At the HSE06 level, the (100) surface of HgZnSeTe [Pmn21] (4.3 Å film) shows a calculated lowest direct bandgap of 2.595 eV.

According to HSE06, the (10-11) trigonal Be2MgN2 surface [P-3m1, trigonal] (film thickness 11.4 Å) has a calculated lowest direct bandgap of 3.708 eV.

According to HSEsol+SOC, the (010) monoclinic Cs3F6Ir surface [C2/m, monoclinic] (film thickness 12.8 Å) has a calculated lowest direct bandgap of 3.095 eV.

At the HSE06 level, the (010) surface of TlGeI3 [Pnma] (6.5 Å film) shows a calculated lowest direct bandgap of 2.797 eV.

At the vdW-DF-cx level, a nanosheet of rhombohedral Pt3S4SeTe [R3, rhombohedral] (1 layer thick) shows a calculated lowest direct bandgap of 1.589 eV.

According to PBEsol, rhombohedral H5KRb4 [R-3m, rhombohedral] has a calculated lowest direct bandgap of 2.762 eV.

According to HISS, a nanosheet of trigonal CeH2O6P2 [P-3m1, trigonal] (1 layer thick) has a calculated lowest direct bandgap of 4.070 eV.

According to HSE06, the (100) tetragonal AgBO4Zn2 surface [I-42m, tetragonal] (film thickness 9.5 Å) has a calculated lowest direct bandgap of 2.142 eV.

At the r²SCAN+D3(BJ) level, a nanosheet of monoclinic Sb6Se4Te5 [C2/m, monoclinic] (1 layer thick) shows a calculated lowest direct bandgap of 0.716 eV.

According to vdW-DF, the (110) orthorhombic InScSe3Zn surface [Cmcm, orthorhombic] (film thickness 3.7 Å) has a calculated lowest direct bandgap of 1.285 eV.

At the vdW-DF-cx level, a nanosheet of trigonal ILaPt [P-3m1, trigonal] (2-layer) shows a calculated lowest direct bandgap of 1.159 eV.

According to HSE03, the (101) tetragonal BiF4Li surface [I41/a, tetragonal] (film thickness 4.8 Å) has a calculated lowest direct bandgap of 6.315 eV.

At the mBEEF level, the (100) tetragonal Cd4MgS5 surface [I-4m2, tetragonal] (film thickness 4.1 Å) shows a calculated lowest direct bandgap of 2.767 eV.

At the HISS level, a nanosheet of rhombohedral Bi2PbPo4 [R-3m, rhombohedral] (2-layer) shows a calculated lowest direct bandgap of 0.638 eV and a harmonic average of the effective mass of holes over crystal directions of 0.342 m0.

At the r2SCAN level, the (11-20) trigonal CoCuH6K2 surface [P-3m1, trigonal] (film thickness 5.6 Å) shows a calculated lowest direct bandgap of 1.780 eV.

At the HSE06 level, the (010) monoclinic O2Sc surface [C2/m, monoclinic] (film thickness 6.7 Å) shows a calculated lowest direct bandgap of 4.344 eV.

According to HISS, the (100) orthorhombic Al2As3Ga surface [Pmn21, orthorhombic] (film thickness 10.0 Å) has a calculated lowest direct bandgap of 2.016 eV.

Measurements on Sb2SeTe2 (alloy, R-3m) find a band gap of 0.38 eV (4.2 K, infrared transmission). At the HSE06+D3 level, triclinic Sb2SeTe2 [P-1, triclinic] shows a calculated lowest direct bandgap of 0.418 eV.

At the HISS level, the (100) tetragonal CdHg2Te5Zn2 surface [I-4m2, tetragonal] (film thickness 8.9 Å) shows a calculated lowest direct bandgap of 1.959 eV.

At the PBEsol level, the (110) cubic F6K2Ni surface [Fm-3m, cubic] (film thickness 11.4 Å) shows a calculated lowest direct bandgap of 1.478 eV.

According to HISS, the (110) monoclinic O3SrTc surface [C2/m, monoclinic] (film thickness 10.4 Å) has a calculated lowest direct bandgap of 2.336 eV.

According to r2SCAN, the (001) surface of KTlCl4 [I41/a] (3.8 Å film) has a calculated lowest direct bandgap of 3.634 eV.

At the optB86b-vdW level, Mg2SeI2 [P-3m1] shows a calculated lowest direct bandgap of 2.846 eV.

In the lab, bulk O3TiZn (R-3) shows a band gap of 3.1 eV. According to HSE06, the (10-11) ilmenite-type O3TiZn surface [R-3, rhombohedral] (film thickness 4.2 Å) has a calculated lowest direct bandgap of 4.886 eV.